DFT results

- IrTaO₄ [P2/c]: r2SCAN volume 11.1 Å3/atom
- Cd3MgO [Pm-3m]: PBEsol density of states within about 0.2 eV of the Fermi energy 0.389 states/eV per atom, Hill shear modulus 7.31 GPa, E_Hill 21.14 GPa, single-crystal elastic constant C11 71.01 GPa, single-crystal elastic constant C12 63.17 GPa, single-crystal elastic constant C44 11.07 GPa
- MoMnF₅ [C2/c]: PBEsol harmonic mean of the directional hole effective masses 3.271 mₑ, maximum site-projected spin moment 4.395 μ_B
- Y₂Zn₂Pb [P4/mbm]: HSE06 (remark: doubtful) density of states within about 0.2 eV of the Fermi energy 0.317 states/eV per atom
- SnPb3 [Pmmn], on the lattice of GePb3: TPSS theoretical band gap 0.00 eV
- MnRh₂In [P4/mmm]: WC net spin moment 1.09 μB per atom
- Mg₄Hf₄Cu₃AgZn₄ [P4̄3m]: PBEsol formation enthalpy -0.15 eV/atom
- BaGe₂O₃ [C2/c], pressurized to 2 GPa: r2SCAN (remark: doubtful: two programs disagree under PBEsol) lattice constant b 10.49 Å
- HfSn₃S₇Se [R3m], -1.6% (0001) biaxial strain: SCAN m_e* 0.41 mₑ
- SrAl₂ZrO₆ [R32]: PBEsol m_e* 1.75 mₑ
- C₄H₂₀Cl₆Ir₂O₆ [P1̄], +1.6% (001) biaxial strain: r2SCAN+D3(BJ)-ATM volume 11.2 Å3/atom
- HfTaAl [P63/mmc]: BEEF-vdW lowest optical-branch frequency at the BZ center (negative for an imaginary mode) 74.47 cm⁻¹
- LaSO [Cmce]: PBEsol volume 18.8 Å3/atom [measured: volume 19.43 Å³/atom (diffraction)]
- TaCoNi₂ [Pmmn]: EAM (force field) (remark: without LO-TO splitting) highest optical phonon frequency at Γ 296 cm⁻¹
- Hf₅VC₆ [C2/m]: r2SCAN D_calc 11.84 g/cc, mean nearest-neighbour distance 2.247 Å, lattice constant a 5.586 Å, lattice constant b 9.679 Å, c 5.587 Å, β angle of the conventional unit cell 109.5 °
- Pd₄AgAuSn₂ [P4/nmm]: PBEsol volume 16.4 Å3/atom
- anorpiment (As₂S₃) [P1̄], pressurized to 2 GPa: r2SCAN+D3(BJ) m_e* 0.66 mₑ
- Y₂ZnSnO₆ [C2/m]: r2SCAN volume 12.4 Å3/atom
- SrCuSeF [P4/nmm]: LDA theoretical band gap 1.06 eV [measured: SrCuSeF (P4/nmm): optical gap 2.8 eV (at an unstated temperature, by optical transmission, on a film)]
- Lu2Cu2SrPbS6 [Amm2], +0.75% uniaxial strain along [100]: HSE06 theoretical band gap 2.57 eV
- CdBiI [P21/m]: rVV10 average nearest-neighbor distance at the 4-coordinate Bi site 3.277 Å
- HfZrVS₆ [P3m1]: rev-vdW-DF2 (remark: doubtful: the cells may differ in a second way, such as a distortion that only some of them made, so their differences needn't come from the stated change) shortest S–neighbor distance in the first coordination shell 2.424 Å
- W₅Ge₃ [I4/mcm], -1% (001) biaxial strain: r2SCAN density of states within about 0.4 eV of the Fermi energy 0.591 states/eV per atom, energy relative to the unstrained structure 4.784 meV atom⁻¹, avg. in-plane stress (+ = tension) -4.789 GPa
- HfMoZr₄N₆ [Pm], -1.2% uniaxial deformation along [001]: HISS+SOC density of states within about 0.4 eV of the Fermi energy 0.252 states/eV per atom